Simulation summary

| Crystal | Space group | observed | Functional | Remark | Result |
|---|---|---|---|---|---|
| Ni2MnO4 | Imma | - | r²SCAN+U | - | highest magnetic moment on any atom 2.96 μB; saturation magnetisation μ_0M_s 1.20 T; absolute DOS spin polarization at EF 100 %; lowest energy among non-FM spin configurations, referenced to FM 4 meV per magnetic atom |
| SrCu₂F₆ | Pnma | - | DFT-r2SCAN | - | highest magnetic moment on any atom 0.75 μB; saturation magnetisation μ_0M_s 0.00 T; lowest energy among non-FM spin configurations, referenced to FM -25 meV per magnetic atom |
| SrIrO₄ | Pbcn | - | DFT-r2SCAN | - | highest magnetic moment on any atom 0.93 μB; saturation magnetisation μ_0M_s 0.00 T; lowest energy among non-FM spin configurations, referenced to FM -145 meV per magnetic atom |
| LaMnAlO₄ | Pnma | - | r²SCAN+U | the magnetic order is undecided | highest magnetic moment on any atom 4.29 μB; saturation magnetisation μ_0M_s 0.00 T; lowest energy among non-FM spin configurations, referenced to FM 0.0 meV per magnetic atom |
| Nb₅Fe₃ | Im-3m | - | DFT-PBEsol | - | highest magnetic moment on any atom 0.82 μB; saturation magnetisation μ_0M_s 0.16 T; absolute DOS spin polarization at EF 43 %; lowest energy among non-FM spin configurations, referenced to FM 5 meV per magnetic atom |
| NaLa2Os3O11 | Pn-3 | - | DFT-r2SCAN | - | highest magnetic moment on any atom 1.12 μB; saturation magnetisation μ_0M_s 0.00 T; lowest energy among non-FM spin configurations, referenced to FM -213 meV per magnetic atom |
| NiPt | Pmma | Ni0.5Pt0.5 (alloy, Fm-3m): ordered moment 0.28 μB (for Ni, magnetic diffuse neutron scattering), saturation moment per atom 0.22 μB (average moment per atom) | DFT-r2SCAN | - | highest magnetic moment on any atom 0.99 μB; saturation magnetisation μ_0M_s 0.56 T; absolute DOS spin polarization at EF 55 %; lowest energy among non-FM spin configurations, referenced to FM 44 meV per magnetic atom |
| Sr₂CuNiCoFeN₄ | P1 | - | DFT-r2SCAN | - | highest magnetic moment on any atom 3.05 μB; saturation magnetisation μ_0M_s 0.13 T; absolute DOS spin polarization at EF 36 %; lowest energy among non-FM spin configurations, referenced to FM -139 meV per magnetic atom |